Computed values

Compound & Space group & Case & Method & Remark & Result & experiment \\
\hline
ordered ZnS$_{0.5}$Se$_{0.5}$ & No. 156 & ε$_{biax}$ = +3% in the (0001) plane & Stillinger-Weber (force field) & - & volume per atom 22.1 Å³/atom & - \\
La$_{2}$PbHfO$_{6}$ & No. 148 & under an applied pressure of 1.5 GPa & PBEsol & - & volume per atom 15.7 Å³/atom & - \\
beta1-V$_{2}$H & - & - & PBE & - & electronic DOS in a window of about ±0.2 eV centered on the Fermi energy 0.733 states/eV per atom; mean Fermi velocity ⟨v$_{F}$⟩ 3.345 10⁵ m/s & - \\
ordered KTa$_{0.5}$Nb$_{0.5}$O$_{3}$ & No. 225 & - & PBE & - & ΔH$_{f}$ -2.59 eV atom⁻¹ & - \\
Sc4YAlN6 & C2 & - & PBE & - & wavenumber of the lowest-lying optical phonon at the Brillouin zone centre (negative if imaginary) 102.3 1/cm & - \\
Si$_{2}$CGe & No. 156 & under uniaxial strain of -1.2% in the [0001] direction & r²SCAN & - & avg. transverse strain ε$_{T}$ 0.224 % & - \\
zircon-type BNbO$_{4}$ & - & - & r2SCAN+D3(BJ) & - & volume per atom 8.8 Å³/atom & volume = 8.81 Å³/atom (diffraction) \\
SnSi6C7 & R3m & - & r²SCAN & - & electron effective mass m* 0.39 m_e & - \\
In2NP & P3m1 & - & PBEsol & - & volume per atom 20.1 Å³/atom & - \\
Ag$_{5}$CuSn$_{2}$ & No. 25 & ε$_{biax}$ = -2% in the (010) plane & vdW-DF-cx & - & volume per atom 17.5 Å³/atom & - \\
TiRu3O8 & Immm & +1.6% biaxial strain in the (001) plane & r²SCAN & doubtful & strain energy 9.397 meV atom⁻¹ & - \\
Ta$_{2}$N$_{2}$PBr & No. 7 & - & PBE & - & average distance from the Br site to its 2 nearest neighbors 2.735 angstrom & - \\